Computed values

* AlZnScO$_{4}$ (11$\bar{2}$0) surface in #160, 6.5 Å thick layer: GGA-PBE VBM depth below vacuum 5.36 eV
* stishovite (silica), (101) surface plane, 4.5 Å thick layer: GGA-PBEsol calculated direct gap E$_{g}$,dir 5.287 eV [measured: bulk SiO2 (P42/mnm): optical gap = 8.75 eV (single crystal, 290 K, optical absorption threshold)]
* Ti$_{4}$HfN$_{5}$ in #87: GGA-PBEsol (remark: doubtful: it includes the strain energy of another functional's geometry) heat of formation -2.14 eV per atom
* trirutile magnesium tantalate (001) surface, 13.8 Å thick layer: HSE06@PBE calculated bandgap energy 4.69 eV [measured: MgTa2O6 (P42/mnm): optical gap = 4.28 eV (at an unstated temperature, from the absorption edge in transmission, on a single crystal)]
* GaBi$_{2}$LaBr$_{3}$ in #123: GGA-PBE (remark: doubtful: the cell and its end members may not have kept one structure) energy of mixing ΔE$_{mix}$ (reference states: La$_{3}$GaBr$_{3}$ and Bi$_{3}$GaBr$_{3}$, both in space group Pm$\bar{3}$m) -4.823 meV/atom
* Al$_{5}$Ga$_{3}$As$_{8}$ in #156, neutral Ga on the Al site (site 5 of 5), 48-atom host supercell, chemical potentials taken from the elemental phases: GGA-PBE ΔE$_{f}$ 0.30 eV
* Ta5Nb in P2/m: GGA-PBE near-Fermi-level density of states (DOS, window half-width ≈ 0.4 eV) 1.294 states/eV per atom
* SnSi$_{2}$ (110) surface in #74, 5.8 Å film with H-terminated surfaces: rev-vdW-DF2 calculated direct gap E$_{g}$,dir 2.740 eV
* aluminum antimonide: r²SCAN (remark: doubtful: it includes the strain energy of another functional's geometry) heat of formation -0.25 eV per atom [measured: formation enthalpy = -50.4 kJ/mol (zincblende, 298.15 K)]
* GaAl$_{2}$In$_{3}$N$_{6}$ in #157: GGA-PBEsol (remark: doubtful) ε$_{∞}$ (isotropic average) 6.722, static refractive index n(0) averaged over directions 2.593
* CuPt-ordered Ga2AsSb in R3m, neutral Ga interstitial, 28-atom cell: GGA-PBE greatest distance moved by any host atom 0.168 Å
* Ag$_{3}$Sb in #25, Zn incorporated on the Ag sublattice (site 3 of 3), x_Zn = 8.33%: r²SCAN near-Fermi-level density of states (DOS, window half-width ≈ 0.4 eV) 0.296 states/eV per atom